Simulation summary

With DD-r²SCANH, we obtain for tetragonal AlBN$_2$ [P-4m2, No. 115] (+0.75% biaxial strain in the (110) plane) a computed bandgap of 5.2 eV.
Calculations on Y3PS2 [P-3m1] with HSE06 yield a computed bandgap of 0.0 eV.
With WC, we obtain for hexagonal Cd$_2$MnS$_3$ (cadmium manganese sulfide) [P6$_3$mc, No. 186] (+1% biaxial strain in the (11-20) plane) (remark: not the ground state) a computed bandgap of 0.6 eV.
Calculations on orthorhombic BAlAs$_2$ [Pmm2, No. 25] (+1.5% biaxial strain in the (001) plane) with DD-RSH-CAM yield a computed bandgap of 0.9 eV.
Calculations on monoclinic Hf$_2$TiSe$_5$S [Cm, No. 8] with r2SCAN yield a computed bandgap of 0.3 eV.
Calculations on hexagonal BaCuGe (barium copper germanide) [P-6m2, No. 187] with HISS yield a computed bandgap of 0.0 eV.
With HSE06, we obtain for NaLiSrBr4 [Cm] a computed bandgap of 5.4 eV.
With HSE06, we obtain for CdPbAs2 [I-42d] a computed bandgap of 0.0 eV.
Calculations on orthorhombic In$_5$PAsSb$_3$ [Imm2, No. 44] (at 1 GPa) with rev-vdW-DF2 yield a computed bandgap of 0.0 eV.
Calculations on cubic intermetallic NiPd$_3$In$_4$ [Im-3m, No. 229] with PBEsol yield a computed bandgap of 0.0 eV.
Calculations on β-SeO$_2$ [Pmc2$_1$, No. 26] (+1.6% biaxial strain in the (001) plane) with HSE06+D3(BJ) yield a computed bandgap of 5.1 eV.
With PBE0, we obtain for MgZnO2 [P-3m1] (at 5 GPa) a computed bandgap of 4.6 eV. As measured, MgZnO2 (alloy, P63mc) has a band gap of 4.5 eV (film).
With r2SCAN, we obtain for tetragonal intermetallic V$_2$Pd [P4/nmm, No. 129] (at 4 GPa) a computed bandgap of 0.0 eV.
With r²SCAN+rVV10, we obtain for rhombohedral BaAl$_2$PbO$_6$ (barium aluminum lead oxide) [R-3, No. 148] a computed bandgap of 3.1 eV.
Calculations on AgCoPd2As2 [P-4m2] (on the lattice of RhCoPd2As2) with PBEsol yield a computed bandgap of 0.0 eV.
Calculations on cubic AuCoP (gold cobalt phosphide) [F-43m, No. 216] with HSE12s yield a computed bandgap of 0.0 eV.
Calculations on rhombohedral Zr$_3$TiSe$_8$ (zirconium titanium selenide) [R-3m, No. 166] with TASK yield a computed bandgap of 0.6 eV.
Calculations on Sc2Si2O7 [P21/c] with r2SCAN yield a computed bandgap of 5.2 eV.
With PBEsol, we obtain for Cd6SeTe5 [P-4m2] (on the lattice of Hg6SeTe5) a computed bandgap of 0.5 eV.
With HSE06, we obtain for monoclinic Sn$_2$NbTe$_6$ (tin niobium telluride) [C2/m, No. 12] a computed bandgap of 0.0 eV.
With PBEsol, we obtain for rhombohedral SrPbSn$_2$O$_6$ (strontium lead tin oxide) [R3, No. 146] (+1.6% uniaxial strain along [0001]) a computed bandgap of 2.5 eV.
With HSE06+D3(BJ), we obtain for rhombohedral Zr$_3$TiS$_8$ (zirconium titanium sulfide) [R-3m, No. 166] (at 4 GPa) a computed bandgap of 0.7 eV.
With HSE06, we obtain for trigonal GaAlNAs [P3m1, No. 156] a computed bandgap of 0.0 eV.
Calculations on tetragonal LiBSnO$_4$ [I-4, No. 82] with r2SCAN yield a computed bandgap of 3.5 eV.